| formula | symmetry | case | functional | remark | result | observed |
|---|---|---|---|---|---|---|
| CoAuCu4Sn6 (100) surface | C2/m, #12 | 12.5 Å thick layer | HSE06 | - | density of states N(E) averaged over approximately E_F ± 0.2 eV 0.402 states/eV per atom | - |
| CoSb2O3Br2 | P-1 | sheet, 1 layer | vdW-DF2 | not the ground state | ionization potential (IP) 5.80 eV | - |
| AuAl | P4/nmm | neutral Al vacancy, 32-atom cell, Al-rich | r2SCAN | - | E_f 0.48 eV | - |
| Cd3Hg2SeTe4 | R3m | - | PET-OMAD-S (machine-learned potential) | - | Voigt–Reuss–Hill shear modulus 12.81 GPa; E_Hill 34.87 GPa; elastic constant C11 63.38 GPa; elastic constant C12 33.06 GPa; elastic constant C13 29.22 GPa; elastic constant C33 66.76 GPa | - |
| LiZrRhSn | F-43m | (110) surface, 4.5 Å film | HSE06 | - | ionization potential (IP) 3.18 eV | - |
| CaNbIr2Al | I-4m2 | (100) surface, 6.2 Å film | LDA | doubtful: it includes the strain energy of another functional's geometry | surface energy 1.98 J/m^2 | - |
| Nb2VMo5 | I4/mmm | - | HSE06 | - | bulk modulus 250 GPa | - |
| HoNiGe2 (001) surface | Cmcm, #63 | 4.1 Å thick layer | PBEsol | - | vacuum work function 4.20 eV | - |
| chalcopyrite magnesium silicon arsenide | I-42d, #122 | substitutional Na on the Mg site (Na_Mg), 1 out of 10 | r²SCAN+rVV10 | - | theoretical largest E_g near the Fermi energy 1.338 eV; theoretical energy gap between occupied and unoccupied states 0.000 eV | undoped MgSiAs2 (I-42d): band gap = 1.83 eV |
| cubic perovskite strontium metasilicate | - | substitutional Hf on the Sr site (Hf_Sr), 1 out of 8 | PBEsol | doubtful | total magnetization of the cell 0.222 μB; largest on-site spin moment 0.012 μB | - |
| BaPt3As | C2/c, #15 | substitutional Au on the Pt site (Au_Pt) (9-fold site), 1 out of 18 | BEEF-vdW | - | density of states N(E) averaged over approximately E_F ± 0.4 eV 0.486 states/eV per atom | - |
| Pd2P (311) surface | Fm-3m, #225 | 8.5 Å thick layer | PBEsol | - | theoretical E_gap 0.00 eV | - |
| Ni3GeSi | P-6m2, #187 | - | HSE06 | doubtful: it includes the strain energy of another functional's geometry | ΔH_f -0.38 eV per atom | - |
| Ga2BAs3 (100) surface | I-4m2, #119 | 9.4 Å thick layer | r²SCAN+D3(BJ) | - | surface energy 0.90 J/m^2 | - |
| Au5Cu6Zn (001) surface | Immm, #71 | 5.9 Å thick layer | r2SCAN | - | average nearest-neighbor distance 2.614 angstrom; extent of the slab's atomic coordinates along the surface normal 4.028 angstrom; minimum nearest-neighbour distance 2.568 angstrom | - |
| CrIr4Rh2Pd | P-4m2, #115 | - | TASK | doubtful | magnetization M 0.02 μB per atom | - |
| CaMgCu (100) surface | P4/nmm, #129 | 16.9 Å thick layer | r²SCAN+D3(BJ) | - | density of states N(E) averaged over approximately E_F ± 0.2 eV 0.650 states/eV per atom | - |
| GdPd2SiGe | Cmcm, #63 | - | PBEsol | - | theoretical E_gap 0.00 eV | - |
| V4InC2Sb | P-6m2, #187 | substitutional W on the vanadium site (W_V) (site 2 of 2), 1 out of 16 | optB88-vdW | doubtful: it includes the strain energy of another functional's geometry | substitution energy 0.90 eV | - |
| Hf2VPtN | P4/mmm, #123 | neutral Pt-site vacancy (v_Pt), 30-site supercell, all Δμ = 0 relative to the elemental phases | LDA | doubtful: it includes the strain energy of another functional's geometry | E_f 4.71 eV | - |
| Mg4GaSn (101) surface | P4/mmm, #123 | 7.6 Å thick layer | r²SCAN+D3(BJ)-ATM | - | vacuum work function 3.84 eV | - |
| NiAlO4 | Pmmm, #47 | - | BEEF-vdW | - | magnetization M 0.22 μB per atom | - |
| AuCuSn2 | P-1, #2 | - | r2SCAN | - | density of states N(E) averaged over approximately E_F ± 0.4 eV 0.328 states/eV per atom | - |
| Ba3AuAg3 (001) surface | C2/m, #12 | 15.9 Å thick layer | rMS-RPBEl | - | density of states N(E) averaged over approximately E_F ± 0.2 eV 0.578 states/eV per atom | - |